Computed values

Compound, Symmetry, System, Method, Remark, Result, observed
SiGe8C, "R3m, rhombohedral", -, PBEsol, -, softest optical mode frequency at q = 0 (negative if unstable) 48.29 cm^-1, -
InGaAlAs3, "Cc, monoclinic", -, GW (G0W0@HSE06), -, calculated VBM–CBM gap 1.66 eV, -
Sc3Al2N5, R-3m, +3% biaxial strain in the (0001) plane, SCAN0, -, calculated minimum vertical band gap 4.029 eV, -
RuRh4Ga5, P4/mmm, -, LDA, -, electronic DOS in a window of about ±0.2 eV centered on the Fermi energy 0.267 states/eV per atom, -
LaLuY2O6, "Pm, monoclinic", "+1% uniaxial deformation along [100], cell otherwise fixed", PBEsol, -, ε_s 21.5, -
SnGe3S2Se2, R3m, "-1.5% biaxial strain in the (0001) plane, other dimensions held", r2SCAN, doubtful: it relaxed to a cell whose proportions differ from the given one's by over 8%, softest optical mode frequency at q = 0 (negative if unstable) 42.26 cm^-1, -
cubic perovskite caesium calcium bromide, -, under uniaxial strain of +1% in the [001] direction, PBEsol, without LO-TO splitting, highest-frequency Γ mode without LO–TO splitting 209 cm^-1, -
H2InF5, "P1, triclinic", -, LDA, -, CBM effective mass 0.62 m_e, -
Cu2Bi2O2SSe, "P4mm, tetragonal", under uniaxial strain of +2.4% in the [001] direction, DSH, -, calculated minimum vertical band gap 1.694 eV, "unstrained BiCuOS0.5Se0.5 (alloy, P4/nmm): band gap 0.89 eV (infrared diffuse reflectance)"
Mg6TiO8, "Fm-3m, cubic", -, r2SCAN, -, ε_s 11.9, -
ordered Cd0.2Mg0.2Zn0.6S0.4Te0.6, "Cm, monoclinic", -, r²SCAN+rVV10, -, energy relative to the composition-weighted average of CdZn4S2Te3 and CdMg4S2Te3 in their Cm forms -25.86 meV per atom, -
Ba2CdF6, "P-3m1, trigonal", -, DD-RSH-CAM, -, calculated minimum vertical band gap 10.75 eV, -
ZnHgSe2, Cm, +2% uniaxial strain along [001], r2SCAN, without LO-TO splitting, highest-frequency Γ mode without LO–TO splitting 202 cm^-1, -
PdAu4Sn, "C2/m, monoclinic", +2.25% biaxial (010) strain at constant perpendicular cell length, r2SCAN, without LO-TO splitting, highest-frequency Γ mode without LO–TO splitting 123 cm^-1, -
SnGe, C2/m, at 4 GPa, HSEsol, -, calculated VBM–CBM gap 0.45 eV, -
TiAuNiAl, F-43m, -, MACE-MPA-0 (machine-learned potential), -, softest optical mode frequency at q = 0 (negative if unstable) 52.43 cm^-1, -